Calculated properties

We ran PBE on BaYPI2 (P-6m2) (at 6 GPa) and found that its mh* (harmonic average over directions) is 0.185 m₀.
When SnGe3Se4 (Pm) (+3.38% shear strain between [010] and [001]) is calculated with LAK, the mh* (harmonic average over directions) is 0.354 m₀.
We ran PW91 on AuInP2 (R3m) (remark: doubtful: it includes the strain energy of another functional's geometry) and found that its E_f is 0.07 eV per atom.
We ran HSE06@PBE on Ba4MgZnAs4 (I222) (-1.5% biaxial strain in the (001) plane) (remark: doubtful: the step to a band edge, which was taken from another method's bands, may not hold here) and found that its calculated smallest direct gap is 1.366 eV.
When Mg2GeSiN4 (Pc) is calculated with LDA, the effective mass of electrons is 0.31 m₀.
When As2S3 (C2/m) (on the lattice of As2Se3) is calculated with revPBE+D3(BJ), the lowest q = 0 optical phonon frequency ν_opt (minus sign if imaginary) is 55.94 cm⁻¹.
We ran r2SCAN on TiSiC2 (P6_3mc) and found that its calculated smallest direct gap is 1.503 eV.
When Sn3CuAu2 (P6_3/mcm) (+3% biaxial strain in the (0001) plane) is calculated with PBEsol, the electronic DOS in a window of about ±0.4 eV centered on the Fermi energy is 0.376 states/eV per atom, the E_strain is 18.68 meV/atom and the ⟨σ∥⟩ (tension positive) is 4.593 GPa.
When BiGa2Se4 (P4/nnc) is calculated with LDA, the mh* (harmonic average over directions) is 0.624 m₀.
When ScGaN2 (Imma) is calculated with SevenNet-l3i5 (machine-learned potential), the mean atomic volume is 10.8 Å³/atom.
We ran PBE+D3(BJ) on Sb2BiClI2 (Pmc2_1) and found that its density is 6.026 g/cm³, its average nearest-neighbor distance is 2.962 angstrom, its lattice parameter a is 4.089 angstrom, its lattice constant b is 10.64 angstrom, its lattice constant c is 9.394 angstrom and its avg. NN distance at the Bi site (3 neighbors) is 2.987 angstrom.
When PbAl2ZrO6 (I-42m) (at 5 GPa) is calculated with PET-OMat-S (machine-learned potential), the mean atomic volume is 10.4 Å³/atom.
When W3Mo5 (C2) (+2.4% biaxial strain in the (001) plane, other dimensions held) is calculated with r2SCAN (remark: doubtful), the E_strain is 34.89 meV/atom.
When CoMnF2Cl2 (Cmmm) is calculated with PBE, the mean atomic volume is 16.4 Å³/atom.
We ran PET-OMAD-S (machine-learned potential) on NbTaTiN3 (P3m1) (at 10 GPa) and found that its mean atomic volume is 9.8 Å³/atom.
When W3NbS4Se4 (P3m1) is calculated with r2SCAN (remark: doubtful), the electronic DOS in a window of about ±0.4 eV centered on the Fermi energy is 0.202 states/eV per atom.
When TaNb4N5 (I4/mmm) is calculated with r2SCAN, the mean atomic volume is 10.8 Å³/atom.
We ran PET-OMat-S (machine-learned potential) on NiPdPtFe (Pmmm) and found that its mean atomic volume is 13.6 Å³/atom.
We ran GFN1-xTB (tight binding) on rock-salt TiC (Fm-3m) and found that its Voigt–Reuss–Hill shear modulus is 140.1 GPa, its E_VRH is 358.8 GPa, its second-order elastic constant C11 is 463.2 GPa, its second-order elastic constant C12 is 177.4 GPa, its second-order elastic constant C44 is 138.2 GPa and its Poisson's ratio (Voigt–Reuss–Hill average) is 0.281. Measurements on it find a shear modulus of 193.1 GPa, a Young's modulus of 450 GPa (fibre), a C11 of 524.5 GPa (single crystal, 298 K), a C12 of 113 GPa (NaCl structure), a C44 of 175 GPa (NaCl structure) and a Poisson's ratio of 0.188 (298 K).
We ran r2SCAN on Tl2SbBi (P4/mmm) (+2% uniaxial strain along [001]) and found that its electronic DOS in a window of about ±0.2 eV centered on the Fermi energy is 0.494 states/eV per atom and its avg. Fermi velocity vF is 6.772 10⁵ m/s.
We ran r2SCAN+rVV10 on FeVP2S6 (C2) (+2% biaxial strain in the (001) plane, other dimensions held) and found that its calculated band gap is 0.95 eV.
We ran LDA on SnPdCuAg (F-43m) and found that its E_f is -0.15 eV per atom.
When In2HgS4 (P-42m) is calculated with PBE (remark: doubtful), the mean electronic dielectric constant ε∞ is 6.788 and the isotropically averaged refractive index n(λ → ∞) is 2.605.
We ran PBEsol on GdB3O6 (C2/c) and found that its lattice parameter a is 9.644 angstrom, its lattice constant b is 8.012 angstrom, its lattice constant c is 6.210 angstrom, its density is 4.886 g/cm³, its average nearest-neighbor distance is 1.470 angstrom and its β (conventional cell) is 126.0 °. In experiments on GdB3O6 (C2/c), b = 8.026 Å (295 K, Rietveld refinement of X-ray powder diffraction, on the paper's own axes).
We ran r2SCAN on Ti2GeSi3 (C222) (-0.75% uniaxial strain along [001]) and found that its mean atomic volume is 14.4 Å³/atom.
When BiFeO3 (P4mm) is calculated with mBJ, the effective mass of electrons is 2.45 m₀.
We ran MACE-MPA-0 (machine-learned potential) on CoTi (R-3m) and found that its mean atomic volume is 13.4 Å³/atom.
We ran MACE-MPA-0 (machine-learned potential) on NbTaAsP (Pmm2) and found that its mean atomic volume is 16.6 Å³/atom.
When Cd2SSe (Pm) (-1% uniaxial strain along [100]) is calculated with PBEsol, the lattice parameter a is 7.232 angstrom, the lattice constant b is 4.238 angstrom, the lattice constant c is 13.79 angstrom, the density is 5.281 g/cm³, the average nearest-neighbor distance is 2.551 angstrom and the shortest Cd–X distance (X in the first shell) is 2.520 angstrom.
When Al3Zr10P3 (P-62m) is calculated with SevenNet-0 (machine-learned potential), the mean atomic volume is 19.8 Å³/atom.
We ran r2SCAN+D3(BJ) on W3NbS8 (Imm2) (-3% biaxial strain in the (010) plane) and found that its longest S–neighbour distance in the first coordination sphere is 2.430 angstrom and its strain perpendicular to the (010) plane is 0.987 %.
When CrK3F7 (P4/mbm) is calculated with PBE+U, the maximum site-projected spin moment is 2.000 Bohr magnetons.